{"formula": "SrCaZr2O6", "sg": "P4/mmm", "xc": "DFT (PBEsol)", "lattice constant a [angstrom]": 4.114, "c-axis length [angstrom]": 8.227, "ρ [g/cc]": 4.843, "average nearest-neighbor distance ⟨dNN⟩ [angstrom]": 2.222}
{"formula": "CrEuHfKO6", "sg": "F-43m, No. 216", "xc": "DFT (PBEsol)", "ρ [g/cc]": 7.181, "average nearest-neighbor distance ⟨dNN⟩ [angstrom]": 2.064, "lattice constant a [angstrom]": 7.823, "average distance from the Cr site to its 6 nearest neighbors [angstrom]": 1.866}
{"formula": "Cd2SSe2TeZn2", "sg": "P3m1, No. 156", "xc": "PET-MAD-S 1.6 (machine-learned potential)", "volume [Å³/atom]": 26.2}
{"formula": "YTiO3", "sg": "Pm-3m", "xc": "DFT (PBEsol)", "volume [Å³/atom]": 11.3, "experiment": "YTiO3 (Pnma): volume 11.47 Å³/atom (127 K, diffraction)"}
{"formula": "La8N4Te3Se3", "sg": "Pm", "xc": "MACE-MPA-0 (machine-learned potential)", "bulk modulus B [GPa]": 54}
{"formula": "Si8Ti5Zr3", "sg": "Pmm2, No. 25", "xc": "DFT (PBE)", "N(E) within ~0.4 eV of EF [states/eV per atom]": 0.590}
{"formula": "FeLa2MnO6", "sg": "P21/c, No. 14", "xc": "PBE+U", "volume [Å³/atom]": 12.6}
{"formula": "Ag6Co5Cu", "sg": "P3m1, No. 156", "case": "-3.6% biaxial strain in (10-10), no Poisson relaxation", "xc": "DFT (PBE)", "average nearest-neighbor distance ⟨dNN⟩ [angstrom]": 2.549, "min. Cu–1NN distance [angstrom]": 2.646, "maximum distance from Cu to its first-shell neighbors [angstrom]": 2.720}
{"formula": "HgS2Zn", "sg": "Cm, No. 8", "xc": "DFT (PBE)", "volume [Å³/atom]": 23.3}
{"formula": "BaHf2O6Sr", "sg": "P4/mmm, No. 123", "case": "under biaxial strain of -1% in the (001) plane", "xc": "DFT (PBE)", "calculated Eg [eV]": 3.67}
{"formula": "Hf3Se4Te2", "sg": "P-3m1", "xc": "DFT-LDA", "N(E) within ~0.2 eV of EF [states/eV per atom]": 0.193}
{"formula": "S2SeZn3", "sg": "P3m1, No. 156", "xc": "DFT (PBE)", "orientationally averaged effective hole mass (harmonic average) [m0]": 0.373}
{"formula": "wurtzite aluminum antimonide", "sg": "P63mc, No. 186", "xc": "PET-MAD-S 1.6+D3(BJ) (machine-learned potential)", "VRH shear modulus G [GPa]": 26.92, "Hill-averaged Young's modulus [GPa]": 69.08, "elastic constant C11 [GPa]": 92.88, "elastic constant C12 [GPa]": 38.92, "elastic constant C13 [GPa]": 26.48, "elastic constant C33 [GPa]": 108.1, "experiment": "AlSb (F-43m): shear modulus 32.5 GPa (isotropic average); AlSb (zincblende, F-43m): Young's modulus 79.4 GPa (isotropic polycrystal average)"}
{"formula": "Bi4Cd2GaTa", "sg": "Pmm2, No. 25", "xc": "DFT-LDA", "volume [Å³/atom]": 33.4}
{"formula": "α-cristobalite silica", "case": "uniaxial ε_[001] = -1.5%, ε⊥ = 0", "xc": "DFT (PBE)", "average nearest-neighbor distance ⟨dNN⟩ [angstrom]": 1.625, "min. O–1NN distance [angstrom]": 1.625, "maximum distance from O to its first-shell neighbors [angstrom]": 1.625}
{"formula": "IrCoCu2Al4", "sg": "Cmm2", "xc": "MACE-MPA-0 (machine-learned potential)", "volume [Å³/atom]": 13.0}